Simulation summary

At the PET-MAD-S 1.6 (machine-learned potential) level, Hg₂TeS (space group Fmmm) shows a mean atomic volume of 26.2 Å^3/atom.
According to PET-MAD-S 1.6 (machine-learned potential), CrMoO6 (space group P4/mmm) has a mean atomic volume of 12.7 Å^3/atom.
According to DFT-PBEsol, NaLaSn₂O₆ (space group Amm2) has a mean atomic volume of 13.2 Å^3/atom.
In experiments on MnCo2Si (Fm-3m) at ambient pressure, the volume is 11.09 Å³/atom (diffraction). According to DFT-PBE, L21 MnCo₂Si (P = 5 GPa) has a mean atomic volume of 11.0 Å^3/atom.
At the DFT-r2SCAN level, Lu₄CoSn₈ (space group Pmm2) (under biaxial strain of +1% in the (001) plane) shows a mean atomic volume of 24.1 Å^3/atom.
According to PET-OMat-S (machine-learned potential), CoAg₂Al (space group P3m1) ([112̄0] axis strained uniaxially by +0.75%) has a mean atomic volume of 15.4 Å^3/atom.
According to revPBE, GeSiO₃ (space group Pm3̄m) has a mean atomic volume of 9.6 Å^3/atom.
According to DFT-PBE, Zr₂SiGe (space group Pmmm) has a mean atomic volume of 18.9 Å^3/atom.